Computed values

| crystal | space group | theory | cell volume per atom [Å^3/atom] | experiment |
|---|---|---|---|---|
| Tl4V2O7 | P-3m1 | r2SCAN | 18.3 | volume = 18.17 Å³/atom (293 K, diffraction) |
| MoMnAs2 | Pmn21 | r2SCAN | 16.1 | - |
| Hg2ZnS3 | Cmc2_1, orthorhombic | r2SCAN+rVV10 | 23.3 | - |
| B3 beryllium selenide | - | r2SCAN+rVV10 | 17.1 | - |
| GdVO3 | Pnma, orthorhombic | r2SCAN+U | 11.5 | - |
| Bi3FeO6 | Cmc2_1, orthorhombic | r2SCAN+U | 15.4 | - |
| ZrAsTe | Immm, orthorhombic | r2SCAN+rVV10 | 23.8 | - |
| Cd2TeSe | P-4m2, tetragonal | r2SCAN+rVV10 | 31.4 | - |
| MnP-type iron(III) phosphide | - | r2SCAN | 11.3 | volume = 11.80 Å³/atom (diffraction) |
| hexagonal MnNiGa | - | r2SCAN | 12.9 | - |
| Sc2Pt6B | R-3m | r2SCAN | 15.2 | - |
| Sc3ZnN | Imma, orthorhombic | r2SCAN | 16.7 | - |
| C4H2ON3ClF6 | P-1, triclinic | r2SCAN+D4 | 12.2 | volume = 13.20 Å³/atom (296 K, diffraction) |
| AgCuCdSiS4 | I-4 | HSE06+D3 | 20.0 | - |
| InGaN2 | I-42d | r2SCAN+rVV10 | 13.2 | - |
| TiVN | Pmn2_1, orthorhombic | r2SCAN | 11.2 | - |